[WC] BAl2N3 [P3m1, #156]: calculated smallest direct gap = 3.961 eV
[PBEsol] Ga7AlP8 [P-4m2], -2.4% biaxial strain in the (001) plane: calculated band gap = 1.20 eV
[HSEsol] CaCdBr4 [C2/m, #12]: calculated smallest direct gap = 4.145 eV
[PBE+U] RbLiMnF6 [Imma, #74]: formation energy = -2.79 eV per atom
[PBE] SnGe2Si2 [R3m, #160], -2.4% isotropic strain within the (0001) plane: density of states within about 0.2 eV of the Fermi level = 0.215 states/eV per atom, energy relative to the unstrained cell = 11.45 meV/atom, mean in-plane stress, positive in tension = -2.755 GPa
[r2SCAN+rVV10] B3P2Sb [P3m1, #156] (remark: doubtful: it includes the strain energy of another functional's geometry): formation energy = -0.07 eV per atom
[SCAN] TaWMo2Si8 [Pmmm, #47], +0.75% isotropic strain within the (100) plane: density of states within about 0.4 eV of the Fermi level = 0.200 states/eV per atom
[PBEsol] trirutile Fe2TeO6, treated as non-magnetic: volume = 9.7 Å³ per atom [measured: Fe2TeO6 (P42/mnm): volume 10.71 Å³/atom (diffraction)]
[PET-OMAD-S (machine-learned potential)] PtSi [Pmmn], at 8 GPa: volume = 13.9 Å³ per atom [measured: PtSi (Pnma) at ambient pressure: volume 14.95 Å³/atom (diffraction)]
[r²SCAN] ZnCo [Pm-3m]: volume = 11.7 Å³ per atom
[MACE-MPA-0 (machine-learned potential)] β-NiZn [Pm-3m], -3.6% uniaxial strain along [001], other dimensions held (remark: without LO-TO splitting): highest zone-center phonon frequency = 239 cm⁻¹
[PET-OMat-S (machine-learned potential)] In2Al4PAs5 [P3m1, #156], [1-100]–[11-20] shear strain: +5.4%: energy relative to the unstrained cell = 4.090 meV/atom, shear stress = 1.186 GPa
[PBE] low cristobalite (SiO2): volume = 15.4 Å³ per atom [measured: volume 14.11 Å³/atom (10 K, diffraction)]
[PBE+D3(BJ)] 1T-TaS2 [P-3m1], +1% uniaxial strain along [1-100]: density of states within about 0.2 eV of the Fermi level = 0.480 states/eV per atom, mean Fermi velocity = 5.470 10⁵ m/s, energy relative to the unstrained cell = 1.020 meV/atom, uniaxial stress, positive in tension = 1.648 GPa
[PBE] Mg6Zn2BN [P4/mmm, #123]: bulk modulus = 57 GPa
[LDA] ilmenite-type NaNbO3: energy relative to the Pm-3m structure = -25.70 meV/atom